Simulation summary

* CrVO4-type PVO4 in Cmcm: PBEsol total magnetic moment per atom 0.33 μ_B/atom
* CuGaCr2Se6 in No. 146, under uniaxial strain of +1% in the [0001] direction, other dimensions fixed: PBE total magnetic moment per atom 0.44 μ_B/atom
* RuIr2Co in No. 12, +1.6% biaxial strain parallel to (001), zero out-of-plane strain: WC total magnetic moment per atom 0.35 μ_B/atom
* KNiP3O9 in No. 146, +1.5% biaxial strain parallel to (11-20), zero out-of-plane strain: PBE total magnetic moment per atom 0.14 μ_B/atom
* Ce3Sn in No. 221: PBE total magnetic moment per atom 0.52 μ_B/atom
* Mo3Fe3AlGe in No. 6, (010)-plane biaxial strain: +2.4%: PBEsol total magnetic moment per atom 0.80 μ_B/atom
* Mn2PBr in No. 8: HSEsol total magnetic moment per atom 0.00 μ_B/atom
* spinel Sc2MnSe4, -4.5% uniaxial deformation along [001]: r2SCAN total magnetic moment per atom 0.71 μ_B/atom; vs experiment: unstrained Sc2MnSe4 (Fd-3m): saturation moment per atom 0.6786 μB (single crystal, in a saturating field, 0.5 K, pulsed-field magnetization to 23 T)
* InVAs2I2 in No. 8: SCAN total magnetic moment per atom 0.17 μ_B/atom
* BaSrNiWO6 in F-43m: PBEsol total magnetic moment per atom 0.20 μ_B/atom
* CrNiSe2 in No. 164: AM05 total magnetic moment per atom 0.58 μ_B/atom
* CoPd in No. 6, under +6.75% shear between [001] and [010]: PBEsol total magnetic moment per atom 1.07 μ_B/atom; vs experiment: unstrained CoPd (phase not stated): saturation moment per atom 1.16 μB
* La3FeAl2O9 in No. 65: r2SCAN (remark: doubtful: the run may have ended in a false, metastable or unconverged electronic or spin state) total magnetic moment per atom 0.11 μ_B/atom
* FeNi2ZnAl2 in Pm, +2% uniaxial strain along [001], other dimensions held: PBE total magnetic moment per atom 0.06 μ_B/atom
* MnZrO3 in R-3: PBE+U total magnetic moment per atom 0.00 μ_B/atom
* Li2CuCoO3 in P42/mnm: PBE+U total magnetic moment per atom 0.29 μ_B/atom
* VNbC2 in No. 187, (0001)-plane biaxial strain: -1.5%: PBE total magnetic moment per atom 0.16 μ_B/atom
* KLaV2O6 in No. 123: HSE03 total magnetic moment per atom 0.20 μ_B/atom
* CoCu in No. 166: rev-vdW-DF2 total magnetic moment per atom 0.76 μ_B/atom
* RhCo in P-3m1: PBEsol total magnetic moment per atom 0.93 μ_B/atom
* Co3Pd3Ni2 in Pmm2: LAK total magnetic moment per atom 1.06 μ_B/atom
* KLaRu2O6 in No. 121: PBEsol total magnetic moment per atom 0.30 μ_B/atom
* Rb3HgCr2Ge2 in No. 59: PBE total magnetic moment per atom 1.09 μ_B/atom
* TiWCN in No. 156, -2% uniaxial deformation along [0001]: LDA total magnetic moment per atom 0.00 μ_B/atom